| Crystal | Symmetry | Functional | Volume [A^3/atom] | expt. |
|---|---|---|---|---|
| Ca2MgNSb | P4/mmm | PBEsol | 20.2 | - |
| Ga2Al3P3Sb2 | Imm2 | r2SCAN | 23.6 | - |
| MgCdS2 | Cm | OFR2 | 23.5 | - |
| Sn5SeTe4 | R-3m | SevenNet-0 (machine-learned potential) | 31.9 | - |
| Na2BaPtO4 | I-4m2 | PBEsol | 15.0 | - |
| HfTeH2 | R3m | rev-vdW-DF2 | 13.7 | - |
| Bi2Se3 | P21/m | PBEsol | 30.5 | Bi2Se3 (R-3m): volume = 28.38 Å³/atom (diffraction) |
| InAlTe3 | Cc | PET-MAD-S 1.6 (machine-learned potential) | 34.8 | - |
| WTiSiN | Pmm2 | PBEsol | 12.5 | - |
| Sc2RuZn2 | I4/mmm | BLYP | 18.1 | - |
| Y2BiSbO8 | Cmmm | r2SCAN | 13.9 | - |
| HfNi2P2 | I4/mmm | WC | 12.7 | - |